DFT results

AgAuS₂ (space group C2/m), (010) face, 7.2 Å thin film by DFT-HSE06 -> average DOS within approximately ±0.2 eV of the Fermi level 0.360 states/eV per atom
wolframite-type MgWO₄ (space group P2/c), W-site Y (Y_{W}), 1 of 8 replaced by DFT-HSE06 -> computed largest gap near E_F 2.225 eV, computed E_gap (HOMO-LUMO) 1.851 eV, total spin magnetic moment of the cell 3 μ_B, largest atomic spin magnetic moment 0.803 μ_B [observed: undoped MgWO4 (wolframite, monoclinic, P2/c): band gap 4.06 eV]
Al₆AsP₅ (space group R3) by DFT-HSE06 -> computed band gap E_g 2.61 eV
Ga2TeSe (space group P3m1) by rev-vdW-DF2 -> average electron effective mass 0.10 mₑ
ZrMnGa5 (space group P4/mmm) by DFT-HSE06 -> average DOS within approximately ±0.4 eV of the Fermi level 0.317 states/eV per atom, degree of spin polarisation around E_F -1.95 %, largest atomic spin magnetic moment 3.365 μ_B
Sc₃Pd₄Ag (space group R3̄m), neutral Sc-site vacancy (V_{Sc}) (14-fold site), 32 atoms per supercell by DFT-PBEsol -> average DOS within approximately ±0.4 eV of the Fermi level 0.568 states/eV per atom
Ir₂NiO₆ (space group P4₂/mnm), (001) face, 13.9 Å thin film by DFT-r2SCAN -> net spin moment 0.34 μB per atom
ScAlCl₆ (space group R3) by r2SCAN+rVV10 -> computed largest gap near E_F 4.218 eV, computed E_gap (HOMO-LUMO) 4.218 eV
Ca₂AgGaN (space group P2₁/m), (010) face, 7.2 Å thin film by BEEF-vdW -> average DOS within approximately ±0.2 eV of the Fermi level 0.356 states/eV per atom
HfTe₄ (space group P4/mcc), (110) face, 18.4 Å thin film by r2SCAN+rVV10 -> average DOS within approximately ±0.2 eV of the Fermi level 0.180 states/eV per atom
IrCo₂AgAl₄ (space group R3̄m), (112̄0) face, 6.3 Å thin film by DFT-r2SCAN -> work function Φ 4.91 eV
wurtz-stannite MgCu₂SiSe₄, Si-site W (W_{Si}), 1 of 4 replaced by r2SCAN+D3(BJ) -> total spin magnetic moment of the cell 2 μ_B, largest atomic spin magnetic moment 1.243 μ_B
Ca₂La₂Ru (space group P4/mmm), neutral C interstitial defect (Cᵢ), 30 atoms per supercell by WC -> average DOS within approximately ±0.4 eV of the Fermi level 0.876 states/eV per atom
LaRu₂In₂B (space group P4/mmm), B-site Ga (Ga_{B}), 1 of 4 replaced by DFT-r2SCAN -> a-axis lattice constant 4.397 angstrom, c 6.041 angstrom, mean dopant-site bond length (CN = 4) 2.417 angstrom, lattice volume change on a per-atom basis 3.944 %
BaPdAg₂In₄ (space group R3̄m), (101̄0) face, 4.0 Å thin film by BLYP -> computed band gap E_g 0.00 eV
ordered Mg₀.₅Hg₀.₅Te (space group I4̄2d), (110) face, 9.1 Å thin film by DFT-PBEsol -> ionisation energy 5.40 eV
Ni₉SiSb₂ (space group P4/mmm), neutral Sb-on-Si antisite (Sb_{Si}), 48 atoms per supercell by r2SCAN+rVV10 -> average DOS within approximately ±0.4 eV of the Fermi level 0.672 states/eV per atom
NbV3Cr2Co2 (space group I4mm) by r2SCAN+rVV10 (remark: doubtful) -> average DOS within approximately ±0.4 eV of the Fermi level 0.736 states/eV per atom, degree of spin polarisation around E_F 64.83 %, largest atomic spin magnetic moment 1.298 μ_B
WO3 (space group P4/nmm) by HLE17 -> strong optical absorption onset E_onset at 10 μm⁻¹ 1.900 eV, reflectance at 589 nm 27.31 %, refractive index at 589 nm 2.945, refractive index at 193 nm 1.466, extinction coefficient at 193 nm 0.766 [observed: WO3 (P21/c): refractive index 2.5 (single crystal, 298 K, mean of principal indices, modified Chaulnes method)]
ordered Ag₃In₀.₂₅Al₀.₇₅ (space group P4/mmm), neutral N interstitial defect (Nᵢ), 32-atom cell, μ_i = μ_i(pure element) by DFT-HSE06 (remark: doubtful: it includes the strain energy of another functional's geometry) -> formation energy 1.44 eV
BeAg₂SnS₄ (space group I4̄2m), (100) face, 13.1 Å thin film by DFT-HSE06 -> conduction band minimum below the vacuum level 4.26 eV
Ba₅Pt₂In (space group Fmmm), In-site Ge (Ge_{In}), 1 of 4 replaced by r2SCAN+SOC -> average DOS within approximately ±0.4 eV of the Fermi level 0.693 states/eV per atom
Na2Ti6O13 (space group P-1), Zr substituting for Ti (site 2 of 3), 1 in 12 by DFT-HSE06 -> computed largest gap near E_F 4.639 eV, computed E_gap (HOMO-LUMO) 4.639 eV [observed: undoped Na2Ti6O13 (C2/m): band gap 3.5 eV (powder)]
BaZrO3 (space group I4/mcm) by HSE03 -> computed largest gap near E_F 4.460 eV, computed E_gap (HOMO-LUMO) 4.460 eV [observed: BaZrO3 (cubic perovskite, Pm-3m): band gap 5.3 eV]